Computed values

When Y3Au2In in P4/mmm, No. 123 (under biaxial strain of +1% in the (100) plane) is calculated with r2SCAN meta-GGA, the c is 11.27 angstrom, the density is 8.769 g/cc, the mean nearest-neighbour (NN) spacing is 3.126 angstrom, the shortest bond length from Au to its first coordination sphere is 3.081 angstrom, the distance from Au to its farthest first-shell neighbor is 3.149 angstrom and the out-of-plane strain ε_⊥ for the (100) orientation is -1.162 %.

We ran r2SCAN meta-GGA on NaCuHgSnSe4 in I-4 (-1.2% biaxial strain in the (110) plane) and found that its c is 12.57 angstrom, its density is 5.537 g/cc, its mean nearest-neighbour (NN) spacing is 2.515 angstrom, its shortest bond length from Hg to its first coordination sphere is 2.681 angstrom, its distance from Hg to its farthest first-shell neighbor is 2.684 angstrom and its out-of-plane strain ε_⊥ for the (110) orientation is 1.123 %.

When BaAgSeF in P4/nmm, No. 129 (uniaxially strained by +1% along [100]) is calculated with HSE06 hybrid DFT, the c is 9.461 angstrom, the density is 6.268 g/cc, the mean nearest-neighbour (NN) spacing is 2.710 angstrom, the shortest bond length from Ba to its first coordination sphere is 2.648 angstrom, the distance from Ba to its farthest first-shell neighbor is 2.663 angstrom and the mean transverse normal strain is -0.312 %.

When Mg2Sc2Cu in I4/mmm, No. 139 (uniaxially strained by -0.5% along [100]) is calculated with r2SCAN meta-GGA (remark: doubtful: two programs disagree under PBEsol), the c is 19.36 angstrom.

We ran r2SCAN meta-GGA on CsRbSeF6 in P3m1 (remark: doubtful: two programs disagree under PBEsol) and found that its c is 4.776 angstrom.

When Hf2CrIn in P4/mmm (+2.4% uniaxial strain along [100]) is calculated with r2SCAN meta-GGA, the c is 6.778 angstrom, the density is 11.39 g/cc, the mean nearest-neighbour (NN) spacing is 2.858 angstrom, the shortest bond length from Cr to its first coordination sphere is 2.792 angstrom, the distance from Cr to its farthest first-shell neighbor is 2.792 angstrom and the mean transverse normal strain is -0.827 %.

When MgAl2GeN4 in I-42m, No. 121 (under biaxial strain of +3% in the (100) plane) is calculated with r2SCAN meta-GGA, the c is 8.982 angstrom, the density is 3.797 g/cc, the mean nearest-neighbour (NN) spacing is 1.916 angstrom, the shortest bond length from N to its first coordination sphere is 1.887 angstrom, the distance from N to its farthest first-shell neighbor is 2.072 angstrom and the out-of-plane strain ε_⊥ for the (100) orientation is -3.322 %.

We ran GGA-PBEsol on silver nickel oxide (AgNiO2) in C2/m, No. 12 (remark: doubtful) and found that its c is 6.304 angstrom and its average distance from Ag to its 4 nearest neighbors is 2.460 angstrom.

We ran r2SCAN meta-GGA on alpha-titanium in P6_3/mmc, No. 194 (under biaxial strain of -2.4% in the (10-10) plane) and found that its c is 4.523 angstrom, its density is 4.714 g/cc, its mean nearest-neighbour (NN) spacing is 2.798 angstrom, its shortest bond length from Ti to its first coordination sphere is 2.798 angstrom, its distance from Ti to its farthest first-shell neighbor is 2.970 angstrom and its out-of-plane strain ε_⊥ for the (10-10) orientation is 2.325 %. When unstrained Ti (A3 (hcp), P63/mmc) is measured, a = 2.95, c = 4.688 Å. When unstrained Ti (α, hcp, P63/mmc) is measured, the density is 4.51 g/cm³ (293 K).

When IrPt4 in I4/m, No. 87 (uniaxially strained by -1% along [110]) is calculated with r2SCAN meta-GGA, the c is 3.935 angstrom, the density is 21.51 g/cc, the mean nearest-neighbour (NN) spacing is 2.737 angstrom, the shortest bond length from Pt to its first coordination sphere is 2.734 angstrom, the distance from Pt to its farthest first-shell neighbor is 2.806 angstrom and the mean transverse normal strain is 0.371 %.

We ran r2SCAN meta-GGA on GaBP2 in R3m (+1.5% biaxial strain in the (10-10) plane) and found that its c is 17.88 angstrom, its density is 3.654 g/cc, its mean nearest-neighbour (NN) spacing is 2.085 angstrom, its shortest bond length from Ga to its first coordination sphere is 2.262 angstrom, its distance from Ga to its farthest first-shell neighbor is 2.372 angstrom and its out-of-plane strain ε_⊥ for the (10-10) orientation is -0.670 %.

When Pb4SSe2Te in R3m, No. 160 (under biaxial strain of +1.5% in the (11-20) plane) is calculated with HSE06 hybrid DFT, the c is 43.65 angstrom, the density is 7.812 g/cc, the mean nearest-neighbour (NN) spacing is 2.978 angstrom, the shortest bond length from S to its first coordination sphere is 2.876 angstrom, the distance from S to its farthest first-shell neighbor is 3.233 angstrom and the out-of-plane strain ε_⊥ for the (11-20) orientation is -0.964 %.

We ran r2SCAN meta-GGA on RuSn2 in I4/mcm (-0.8% biaxial strain in the (100) plane) and found that its c is 5.721 angstrom, its density is 9.673 g/cc, its mean nearest-neighbour (NN) spacing is 2.777 angstrom, its shortest bond length from Sn to its first coordination sphere is 2.777 angstrom, its distance from Sn to its farthest first-shell neighbor is 3.548 angstrom and its out-of-plane strain ε_⊥ for the (100) orientation is 0.594 %. As measured, unstrained RuSn2 (I4/mcm) has a = 6.389, c = 5.693 Å (diffraction).

When Ag2CuAsTe4 in I-4 (+1% biaxial strain in the (110) plane) is calculated with r2SCAN meta-GGA, the c is 12.01 angstrom, the density is 5.979 g/cc, the mean nearest-neighbour (NN) spacing is 2.622 angstrom, the shortest bond length from As to its first coordination sphere is 2.662 angstrom, the distance from As to its farthest first-shell neighbor is 2.671 angstrom and the out-of-plane strain ε_⊥ for the (110) orientation is -0.953 %.

When BeZn3Te4 in P-4m2 (+2.4% biaxial strain in the (100) plane) is calculated with r2SCAN meta-GGA, the c is 12.34 angstrom, the density is 5.311 g/cc, the mean nearest-neighbour (NN) spacing is 2.604 angstrom, the shortest bond length from Te to its first coordination sphere is 2.510 angstrom, the distance from Te to its farthest first-shell neighbor is 2.681 angstrom and the out-of-plane strain ε_⊥ for the (100) orientation is -1.370 %.

We ran r2SCAN meta-GGA on zinc molybdenum oxide (ZnMoO4) in P2_1/c, No. 14 (under biaxial strain of -0.5% in the (001) plane) (remark: doubtful: the cell may not be fully relaxed) and found that its c is 11.87 angstrom, its density is 2.391 g/cc and its out-of-plane strain ε_⊥ for the (001) orientation is 0.818 %. In the lab, unstrained ZnMoO4 (P-1) shows a density of 4.34 g/cm³.

We ran r2SCAN meta-GGA on Zr2RuCo3 in R-3m, No. 166 (remark: doubtful: two programs disagree under PBEsol) and found that its c is 12.31 angstrom.

We ran HSE06+D3 on vanadium oxyphosphate (VPO5) in P4/nmm, No. 129 (remark: doubtful: two programs disagree under rVV10) and found that its c is 4.348 angstrom.

We ran GGA-PBEsol on Ba2Cd3Ge in R-3m, No. 166 (remark: doubtful) and found that its c is 15.73 angstrom.

We ran GGA-PBEsol on Ca2Au2PBi in P3m1, No. 156 (P = 4 GPa) (remark: doubtful) and found that its c is 7.300 angstrom.

We ran r2SCAN meta-GGA on NiAs-type niobium(II) sulfide in P6_3/mmc, No. 194 (under biaxial strain of +3% in the (10-10) plane) and found that its c is 6.827 angstrom, its density is 6.455 g/cc, its mean nearest-neighbour (NN) spacing is 2.549 angstrom, its shortest bond length from Nb to its first coordination sphere is 2.549 angstrom, its distance from Nb to its farthest first-shell neighbor is 2.564 angstrom and its out-of-plane strain ε_⊥ for the (10-10) orientation is -2.924 %. As measured, unstrained NbS (NiAs type, P63/mmc) has a = 3.32, c = 6.46 Å.

We ran r2SCAN meta-GGA on MgCdPbZnSe4 in I-4, No. 82 (uniaxially strained by -1% along [110]) and found that its c is 11.76 angstrom, its density is 5.238 g/cc, its mean nearest-neighbour (NN) spacing is 2.561 angstrom, its shortest bond length from Se to its first coordination sphere is 2.459 angstrom, its distance from Se to its farthest first-shell neighbor is 2.948 angstrom and its mean transverse normal strain is 0.470 %.

When Te2SeSO8 in Cm, No. 8 is calculated with r2SCAN meta-GGA (remark: doubtful: two programs disagree under PBEsol), the c is 4.467 angstrom.

When In4GaP3As2 in R3m, No. 160 (uniaxially strained by +1.5% along [11-20]) is calculated with r2SCAN meta-GGA, the c is 51.11 angstrom, the density is 4.948 g/cc, the mean nearest-neighbour (NN) spacing is 2.531 angstrom, the shortest bond length from Ga to its first coordination sphere is 2.449 angstrom, the distance from Ga to its farthest first-shell neighbor is 2.521 angstrom and the mean transverse normal strain is -0.398 %.